Crystal & Space group & System & Functional & Remark & Result & lab value \\
\hline
bcc Ba & - & at a pressure of 6 GPa & revTPSS & - & volume per atom 40.3 Å3/atom & Ba (Im-3m) at ambient pressure: volume = 63.44 Å³/atom (300 K, diffraction) \\
GaAlN2 & R-3m & +0.8% uniaxial strain parallel to [0001] & DFT-LDA & - & computed VBM–CBM gap 2.10 eV & - \\
B2 ScAg & Pm-3m & - & GGA-PBEsol & doubtful & mean carrier speed at the Fermi energy 4.494 10⁵ m/s & - \\
hexagonal TaB2 & - & - & GGA-PBE & - & volume per atom 9.2 Å3/atom & volume = 8.81 Å³/atom (diffraction) \\
antifluorite Li2Te & - & uniaxial ε_[111] = +2.4%, ε_⊥ = 0 & GW (G0W0 from PBE) & - & computed direct band gap 4.491 eV & - \\
wurtzite AlN & P63mc & +0.5% biaxial strain in the (10-10) plane & PBE+D3(BJ) & - & harmonic average of the effective mass of holes over crystal directions 0.663 m_e; E(ε) − E(0) 0.642 meV atom⁻¹; average in-plane stress (σ_xx + σ_yy)/2 (tensile > 0) 1.970 GPa & - \\
RhCuAl2 & P4/mmm & - & DFT-LDA & - & heat of formation -0.67 eV atom⁻¹ & - \\
NbRuGa2 & I-4m2 & - & PET-OMat-S (machine-learned potential) & - & c44 27.92 GPa; Poisson's ratio (Hill) 0.411 & - \\